Calculated properties

ordered Ba0.5Sr0.5PtTe (Imm2, orthorhombic) / r2SCAN / volume: 27.9 Å³/atom
Sc5PBi3As (Imm2) / PET-OMat-S (machine-learned potential) / volume: 24.3 Å³/atom
L11-ordered AuCu / PBEsol / volume: 14.5 Å³/atom [expt.: AuCu (P4/mmm): volume 14.39 Å³/atom (diffraction)]
LaRhNiP2 (P4/nmm, tetragonal) / PBEsol / C33: 260.2 GPa / C44: 111.5 GPa / Poisson's ratio (Voigt–Reuss–Hill average): 0.265 / longitudinal wave velocity of the polycrystalline aggregate: 6.023 km/s / shear sound speed (polycrystalline): 3.407 km/s / Debye temperature from elastic constants: 451.7 K
NbIr (Pmma, orthorhombic), Fe at the Nb position (site 2 of 2), 1 in 12 / r2SCAN+rVV10 / DOS within ~0.4 eV of EF: 0.762 states/eV per atom / spin polarization ratio near the Fermi energy: -3.16 % / largest on-site spin moment: 2.803 Bohr magnetons
Fe8Ga (I4/mmm, tetragonal), (110) surface plane, 17.9 Å film / BEEF-vdW / theoretical bandgap energy: 0.00 eV
AcOBr (actinium oxybromide) (P4/nmm, tetragonal), (100) surface plane, 10.7 Å film / r2SCAN+D3(BJ)-ATM / E_vac − E_CBM: 1.24 eV
ordered Sc0.5In0.125Ga0.375N (P3m1, trigonal), neutral Ga vacancy defect (site 2 of 3), 48-atom cell / DD-RSH-CAM (remark: doubtful: the cells may differ in a second way, such as a distortion that only some of them made, so their differences needn't come from the stated change) / theoretical largest spacing between adjacent energy levels near the Fermi level: 0.467 eV / theoretical energy gap between occupied and unoccupied states: 0.412 eV
C3N (Cmmm, orthorhombic), neutral N vacancy defect, 32-atom cell / r2SCAN+D3(BJ) (remark: doubtful: differences from other cells or methods may come from unequal k-meshes, smearings or other settings) / largest on-site spin moment: 2.902 Bohr magnetons
Na2TlAs (P21/m, monoclinic) / PBEsol / volume: 25.5 Å³/atom
PdAl (P213) / optB88-vdW / DOS within ~0.4 eV of EF: 0.269 states/eV per atom
NiAu4Cu5 (P4/mmm, tetragonal), (101) surface plane, 11.0 Å film / r2SCAN+rVV10 / theoretical bandgap energy: 0.00 eV
ordered Cd0.8Hg0.2S0.8Te0.2 (Imm2, orthorhombic), (100) surface plane, 8.5 Å film / r2SCAN / E_vac − E_VBM: 5.54 eV
Rh9Co2Zn (P4/mmm), neutral O interstitial, 48-atom cell / optPBE-vdW (remark: doubtful) / M_tot per cell: 24.32 Bohr magnetons
rock-salt yttrium nitride (Fm-3m, cubic), Pt at the Y position, 1 in 16 / r2SCAN / cell parameter a: 4.865 Å / average distance from the dopant site to its 6 nearest neighbors: 2.469 Å / relative change in volume per atom: -1.853 %
KP2BiSe6 (P21), neutral Se-on-Bi antisite, 40-atom cell / MS1 / M_tot per cell: 0.998 Bohr magnetons / largest on-site spin moment: 0.279 Bohr magnetons